{"compound": "NbScO₄", "space_group": "P-4m2", "method": "B3LYP", "calculated smallest direct gap [eV]": 3.800, "lab value": "NbScO4 (monoclinic wolframite-type, P2/c): band gap 4.8 eV (powder, UV-vis diffuse reflectance)"}
{"compound": "HfSi₇C₈", "space_group": "Pm", "method": "HSE06@PBE", "calculated smallest direct gap [eV]": 2.850}